When monoclinic MnCuCl₄ (C2/c) is calculated with r²SCAN, the volume is 22.8 Å³/atom.
When cubic HfRaF₆ (Fm-3m) is calculated with PBEsol, the volume is 25.2 Å³/atom.
We ran r²SCAN on tetragonal Pd₂MnTi (P4/mmm) and found that its volume is 14.8 Å³/atom.
When KRh2S2 (I4/mmm) is calculated with r²SCAN, the volume is 19.9 Å³/atom.
We ran r2SCAN+U+rVV10 on monoclinic CrTlCl₃ (C2/c) and found that its volume is 25.1 Å³/atom.
We ran PBEsol on orthorhombic SnTi₂PbO₆ (Pmm2) and found that its volume is 13.1 Å³/atom.
When CsTlWO4 (Cm) is calculated with HSEsol, the volume is 21.6 Å³/atom.
When Th3P4-type Pa₃As₄ is calculated with r²SCAN, the volume is 22.7 Å³/atom.
We ran r²SCAN on monoclinic BaSrTi₂O₆ (BST50) (Cm) and found that its volume is 12.5 Å³/atom.
When antifluorite potassium hexachloropalladate is calculated with r2SCAN+rVV10, the volume is 24.7 Å³/atom. Experiment gives it a volume of 24.86 Å³/atom (diffraction).
We ran optB86b-vdW on monoclinic SnP₆S (Cm) and found that its volume is 20.6 Å³/atom.
When tetragonal CuMn₂NaAs₂ (I4₁md) is calculated with r²SCAN, the volume is 18.9 Å³/atom.
When MnNiGe (P4/nmm) is calculated with r2SCAN+rVV10, the volume is 13.2 Å³/atom.
We ran r²SCAN on trigonal Mn₅Te₈ (P-3m1) and found that its volume is 26.9 Å³/atom.
When monoclinic CePO₄ (cerium(III) phosphate) (C2/m) is calculated with r2SCAN+U, the volume is 13.3 Å³/atom. As measured, CePO4 (P21/c) has a volume of 12.45 Å³/atom (diffraction).
We ran r²SCAN on half-Heusler BiAuYb and found that its volume is 27.1 Å³/atom. As measured, it has a volume of 26.74 Å³/atom (diffraction).
We ran r²SCAN on tetragonal NaKO (I4₁22) and found that its volume is 18.4 Å³/atom.
When rhombohedral WMnI₆ (R-3) is calculated with r2SCAN+U+rVV10, the volume is 34.0 Å³/atom.
When trigonal Bi₂Ca₂Ba (P-3m1) is calculated with r²SCAN, the volume is 40.8 Å³/atom.
When trigonal IrTeI (P-3m1) is calculated with r2SCAN+rVV10, the volume is 27.3 Å³/atom.
We ran r²SCAN on orthorhombic Fe₃MnB (Amm2) and found that its volume is 10.5 Å³/atom.
When rhombohedral InMg₄SbTe₄ (R3m) is calculated with r²SCAN, the volume is 34.2 Å³/atom.
When cubic CuTlRb₂F₆ (Fm-3m) is calculated with r²SCAN, the volume is 17.1 Å³/atom.
When monoclinic NaPO₃ (sodium metaphosphate) (P2₁/c) is calculated with r²SCAN, the volume is 13.4 Å³/atom. In experiments on NaPO3 (Pnma), the volume is 13.46 Å³/atom (diffraction).
When monoclinic MgAl₂H₈ (magnesium aluminum hydride) (C2/m) is calculated with r2SCAN+rVV10, the volume is 9.4 Å³/atom.
When KCuCoF6 (P4/nmm) is calculated with r2SCAN+U, the volume is 13.7 Å³/atom.
We ran PBE on hexagonal MoNbN₂ (P6₃/mmc) and found that its volume is 10.5 Å³/atom.
When PbHg4F6 (P4/nmm) is calculated with r²SCAN, the volume is 17.9 Å³/atom.
We ran r²SCAN on monoclinic ScB₃O₆ (C2) and found that its volume is 11.5 Å³/atom.
When Lu4B2O9 (P21/c) is calculated with HSE06, the volume is 12.1 Å³/atom.
We ran PBEsol on CoOsIr2 (P-3m1) and found that its volume is 13.3 Å³/atom.
We ran PBE on CeTc4P2 (Cmmm) and found that its volume is 15.9 Å³/atom.